Calculated properties

Calculations on ordered ZnS0.6Te0.4 [C2, no. 5] with HSE06 (remark: without LO-TO splitting) yield a highest Γ-point phonon frequency of 305 cm⁻¹.
Calculations on RbK5P2 [P3m1] (-1.5% biaxial strain in the (0001) plane) with Hartree-Fock (remark: without LO-TO splitting) yield a highest Γ-point phonon frequency of 180 cm⁻¹.
Calculations on Ta5Au [Cmmm, no. 65] with r²SCAN (remark: without LO-TO splitting) yield a highest Γ-point phonon frequency of 183 cm⁻¹.
With HSE06, we obtain for NbCoPtSi2 [I-4m2, no. 119] (remark: doubtful: the cells may be in different spin or electronic states, so their differences needn't come from the stated change; without LO-TO splitting) a highest Γ-point phonon frequency of 591 cm⁻¹.
With r²SCAN, we obtain for AlSiCN [P3m1, no. 156] (at 2 GPa) (remark: without LO-TO splitting) a highest Γ-point phonon frequency of 811 cm⁻¹.
Calculations on wurtzite cadmium telluride with HSE06 (remark: without LO-TO splitting) yield a highest Γ-point phonon frequency of 142 cm⁻¹. Experiment gives CdTe (F-43m) a highest zone-centre phonon of 141 cm⁻¹ (Raman scattering).
Calculations on ordered Ba0.5Sr0.5In2S2Se2 [C222, no. 21] (at 4 GPa) with HSE12 (remark: without LO-TO splitting) yield a highest Γ-point phonon frequency of 373 cm⁻¹.
Calculations on ordered Cd0.25Zn0.75O [R3m, no. 160] with HSE06 (remark: without LO-TO splitting) yield a highest Γ-point phonon frequency of 591 cm⁻¹.
Calculations on RbNaTeCl6 [P312, no. 149] (-3.6% uniaxial strain along [1-100]) with r²SCAN+D3(BJ) (remark: without LO-TO splitting) yield a highest Γ-point phonon frequency of 282 cm⁻¹.
With MEAM (force field), we obtain for hcp Ir [P63/mmc] (remark: without LO-TO splitting) a highest Γ-point phonon frequency of 275 cm⁻¹.
Calculations on HfZrGa [P63/mmc, no. 194] with PET-OMat-S (machine-learned potential) (remark: without LO-TO splitting) yield a highest Γ-point phonon frequency of 191 cm⁻¹.
With MACE-MPA-0 (machine-learned potential), we obtain for PtFe2Ni [R-3m, no. 166] (remark: without LO-TO splitting) a highest Γ-point phonon frequency of 242 cm⁻¹.